crystal, symmetry, case, theory, remark, result, measured
monoclinic Y3AgO6, P2/m, on the lattice of La3AgO6, PBEsol, -, lowest optical phonon frequency at Γ (imaginary shown as negative) -124.3 cm^-1, -
orthorhombic LaAlSe2, Pmn21, -, PBEsol, -, transverse elastic wave velocity in the polycrystal 2.652 km s⁻¹; Debye temperature (elastic) 306.0 K, -
Sr2MnO2Cl2, I4/mmm, +1.6% uniaxial strain along [001], MS1, -, net magnetization 0.71 μB/atom, -
CdO, F-43m, at 3 GPa, TPSSh, -, theoretical minimum direct energy gap 0.475 eV, "CdO (rocksalt, Fm-3m) at ambient pressure: smallest direct gap = 2.3 eV (optical band gap)"
orthorhombic InGa6As5Sb2, Imm2, -2% biaxial strain in the (001) plane, r2SCAN, -, strain energy 6.877 meV/atom; mean biaxial stress (tension positive) -2.251 GPa, -
trigonal In2Al2NSb3, P3m1, -, PBEsol, -, Debye temperature (elastic) 224.1 K, -
cubic Mn2FeGa, F-43m, -, LDA, doubtful: it includes the strain energy of another functional's geometry, E_f 0.05 eV per atom, -
orthorhombic ScGaAl2N4, Cmmm, at 4 GPa, HSEsol, -, theoretical energy gap 3.38 eV, -
tetragonal ordered Mg0.5Zn0.5Ti, P4mm, -, r2SCAN, -, crystallographic density D_x 4.456 g/cm^3; mean distance to the closest neighbouring atom 2.776 Å; unit cell dimension a 2.975 Å; length of lattice vector c 7.810 Å; average Ti-site bond length (first coordination sphere) 2.940 Å, -
tetragonal YOsGe3, I4mm, -, r2SCAN, -, average volume per atom 19.2 Å³/atom, -
orthorhombic TaNb2Al9, Fmmm, -, PET-MAD-S 1.6 (machine-learned potential), -, average volume per atom 15.7 Å³/atom, -
RbMgAuS2, Cmme, -, r2SCAN, -, average volume per atom 25.8 Å³/atom, -
B4 ZnO, -, +3% shear strain between [1-100] and [11-20], DD-r²SCANH, -, theoretical minimum direct energy gap 3.234 eV, "unstrained ZnO (hexagonal, P63mc): band gap = 3.35 eV"
tetragonal TaCuAl2, P4/mmm, -, r2SCAN, -, stiffness matrix element C13 97.88 GPa; stiffness matrix element C33 267.6 GPa; stiffness matrix element C44 102.9 GPa; ν_H 0.243; isotropic aggregate V_P 5.812 km s⁻¹; transverse elastic wave velocity in the polycrystal 3.387 km s⁻¹, -
triclinic VRuCoPt, P-1, -, optPBE-vdW, -, average volume per atom 13.2 Å³/atom, -
trigonal HfCr2SiC4, P3m1, -, optPBE-vdW, -, lowest optical phonon frequency at Γ (imaginary shown as negative) 80.95 cm^-1, -
HfTi2MoN4, P3m1, -, LDA, -, E_f -1.70 eV per atom, -
rhombohedral KYSTe, R3m, -, PBEsol, -, average volume per atom 29.3 Å³/atom, -
tetragonal Ag2AuIn, P4/mmm, -, PET-OMat-S (machine-learned potential), -, stiffness matrix element C44 20.78 GPa; ν_H 0.411, -
hexagonal Co4PtNi, P6/mmm, -, MS-B86bl, -, net magnetization 1.47 μB/atom, -
IrPTe, Pmn21, -, PBEsol, doubtful, "one-third of the trace of the high-frequency dielectric tensor 18.54; κ_l,avg (300 K) 43.60 W m⁻¹ K⁻¹; lattice thermal conductivity (κ_xx + κ_yy + κ_zz)/3 at 300 K with one isotope per element 46.66 W m⁻¹ K⁻¹; directionally averaged long-wavelength refractive index 4.306", -
trigonal Pd2Ga2Al, P-3m1, -, HSE06, -, density of states within about 0.2 eV of the Fermi energy 0.211 states/eV per atom, -
tetragonal Pd5AuCu2, I4/mmm, -, HSE06, doubtful: it includes the strain energy of another functional's geometry, E_f -0.13 eV per atom, -
tetragonal LaRu2Al2B, P4/mmm, -, optB88-vdW, -, average volume per atom 17.1 Å³/atom, "volume = 16.73 Å³/atom (295 K, diffraction)"
rhombohedral V2GaC, R-3m, -, r2SCAN, -, basal-plane resistivity scaling figure of merit (ρ_0λ) 12.08 10⁻¹⁶ Ω m²; product of resistivity and electron mean free path along the c direction 11.27 10⁻¹⁶ Ω m²; ΔE (vs. R3m phase) 62.85 meV/atom, -
cubic As3BN4, P-43m, -, HSE06, without LO-TO splitting, maximum zone-center phonon frequency (no LO-TO splitting) 775 cm^-1, -
rhombohedral Al2NP, R3m, -, PBEsol+D3(BJ), -, E_f -0.69 eV per atom, -
MoS2, R-3m, on the lattice of HfS2, r²SCAN+rVV10, -, net magnetization 0.67 μB/atom, -
orthorhombic MnAlGe, Pnma, on the lattice of MnAlSi, r2SCAN, without LO-TO splitting, maximum zone-center phonon frequency (no LO-TO splitting) 503 cm^-1, -
orthorhombic ordered ZnSe0.5Te0.5, Pmc21, -, PET-OMat-S (machine-learned potential), -, bulk modulus 48 GPa, -
Cs2RhClBr5, I4mm, -, HSE06, -, average volume per atom 35.6 Å³/atom, -
tetragonal Mo3GeSi2, P4/mmm, -, HSE06, -, theoretical energy gap 0.00 eV, -